First-principles data

Formula; Symmetry; Case; Theory; Mean atomic volume [Å³ per atom]; lab value
cubic niobium(IV) carbide; -; ε_biax = +1.6% in the (001) plane; MEAM (force field); 12.1; unstrained NbC (Fm-3m): volume 11.16 Å³/atom (diffraction)
orthorhombic As₈BIn₇; Pmm2; -; PET-OMAD-S (machine-learned potential); 26.1; -
cubic CaVO3; Pm-3m; -; vdW-DF; 11.3; -
ZrGeO4; P2/c; -; PBEsol; 12.6; ZrGeO4 (I41/a): volume 10.41 Å³/atom (diffraction)